First-principles data

formula	method	density of states within about 0.4 eV of the Fermi level [states/eV per atom]	spin polarisation near the Fermi level [%]	largest spin moment on one atom [μB]	experimental value
fcc cobalt	r2SCAN+rVV10	0.739	-65.69	1.907	Co (cubic close-packed (fcc), nanocrystalline, Fm-3m): ordered moment = 1.8 μB (film, 21.6 nm, for Co, 300 K, SQUID magnetometry)